Calculated properties

We ran PET-OMat-S (machine-learned potential) on MoCoSi (#62) and found that its Debye temperature derived from elastic moduli is 538.3 K.
When Ba2SrTaO6 (#12) is calculated with HSE, the calculated VBM–CBM gap is 0.00 eV.
When a Pb_As center (site 1 of 2) in Sc4As3Te (#194) (1 out of 18) is calculated with r2SCAN+rVV10, the near-Fermi-level density of states (DOS, window half-width ≈ 0.4 eV) is 0.284 states/eV per atom.
When Te substituting for Si (site 2 of 3) in open-framework Si (Si24) (Cmcm) (1 in 36) is calculated with TPSSh, the max. atomic spin moment m_s is 0.000 μ_B.
When Pd3Zn2Al2 (R-3m) is calculated with r²SCAN, the E_f is -0.66 eV atom⁻¹.
We ran PET-OMat-S (machine-learned potential) on a P_Te center in V2Te (#129) (1 out of 8) (remark: doubtful: it includes the strain energy of another functional's geometry) and found that its substitutional energy is -0.81 eV.
When the (110) facet of Fe5CoPt4 (#47) (6.5 Å slab) is calculated with EAM (force field), the surface energy is 2.34 J/m^2.
When the (110) facet of Ca2LaCu (#99) (5.1 Å slab) is calculated with GGA-PBEsol, the surface energy is 0.62 J/m^2.
We ran HSE on a Ce_Th center in K2SrThSe4 (#10) (1 out of 4) and found that its calculated maximum gap around the Fermi energy is 1.979 eV and its calculated HOMO-LUMO gap is 1.979 eV.
When a V_Ti^0 center (6-fold site) in Ti10PdSb5 (#5) (32-atom supercell, referenced to the pure elements) is calculated with r2SCAN+SOC (remark: doubtful: it includes the strain energy of another functional's geometry), the formation energy is 1.83 eV.
We ran r²SCAN on a Cu_Ag center in SrAu2Ag2 (#139) (1 out of 10) and found that its substitutional energy is 0.35 eV.
When a Ta_Sn center in perovskite cadmium metastannate (12.5% Ta-doped) is calculated with HSE, the calculated maximum gap around the Fermi energy is 2.586 eV and the calculated HOMO-LUMO gap is 0.000 eV. In the lab, undoped CdSnO3 (Pnma) shows an optical gap of 3.0 eV (at an unstated temperature).